Simulation summary

Ti3GeO8 (space group Cmmm), (010) in-plane biaxial strain of +2.4% / rigid-ion Morse (force field) / cell volume per atom 10.6 Å³ per atom
Sn (space group Pm-3m), initial space group R-3m / r²SCAN / cell volume per atom 28.6 Å³ per atom; vs expt.: Sn (I41/amd): volume 27.05 Å³/atom (diffraction)
Al2GaAs3 (space group P3m1) / LDA / effective mass of electrons 0.12 m₀
MoW4 (space group Fmmm), (100) in-plane biaxial strain of -0.5% / PBE / a-axis lattice constant 3.192 Å / lattice parameter b 4.478 Å / c-axis lattice parameter 22.39 Å / theoretical density 17.25 g/cm^3 / mean NN distance 2.746 Å / shortest center-to-vertex distance in the W coordination polyhedron 2.744 Å
TiHfSr2O6 (space group P4/mmm), (100) in-plane biaxial strain of -1% / PBEsol / effective mass of electrons 0.59 m₀
GaAuLi2 (space group F-43m) / PBE / a-axis lattice constant 6.254 Å / theoretical density 7.617 g/cm^3 / mean NN distance 2.708 Å; vs expt.: a = 6.188 Å (diffraction)
TiSiC2 (space group P63mc) / SCAN / cell volume per atom 11.7 Å³ per atom
Co4Ir2TaW (space group Amm2) / PW91 (remark: doubtful) / magnetic moment 0.07 μB per atom
ScCdRbN2 (space group P-4m2), lattice fixed to that of RbMgScN2 / r²SCAN / directionally averaged hole effective mass (harmonic mean) 1.474 m₀
Ga3InAs3Sb (space group Cm), under uniaxial strain of +4.5% in the [001] direction, other dimensions fixed / r²SCAN / energy difference ΔE with respect to the unstrained lattice 17.22 meV atom⁻¹ / applied uniaxial stress (σ > 0 for tension) 4.689 GPa
SbTe (space group Fm-3m), started as rocksalt / PBE+D3(BJ) / electronic DOS in a window of about ±0.2 eV centered on the Fermi energy 0.657 states/eV per atom / ΔE relative to P-3m1 105.3 meV atom⁻¹
CrFeBr6, sheet, -1.6% biaxial strain in its plane / PBE (remark: not the ground state) / magnetic moment 1.00 μB per atom